Computed values

MoCo2Rh (Ama2) by r²SCAN -> atomic volume 12.5 Å^3/atom
Cu<sub>2</sub>(PO<sub>4</sub>)(OH) (P2<sub>1</sub>/c) by r²SCAN+U -> atomic volume 11.0 Å^3/atom [experimental value: volume = 10.99 Å³/atom (120 K, diffraction)]
Ba<sub>4</sub>Pd<sub>2</sub>Al<sub>3</sub> (C2/m) by r²SCAN -> atomic volume 31.4 Å^3/atom
ScNiGaN (P4/nmm) by r²SCAN -> atomic volume 12.9 Å^3/atom
Y<sub>3</sub>Al<sub>4</sub>Sn<sub>2</sub> (C2/m) by r²SCAN -> atomic volume 23.2 Å^3/atom
Sr<sub>2</sub>MgPd<sub>4</sub>Al<sub>3</sub> (P-4m2) by r²SCAN -> atomic volume 20.5 Å^3/atom
MgIn<sub>6</sub>Sn (P4/mmm) by r²SCAN -> atomic volume 25.4 Å^3/atom
Dy5(BO3)2F9 (C2/c) by r²SCAN -> atomic volume 11.4 Å^3/atom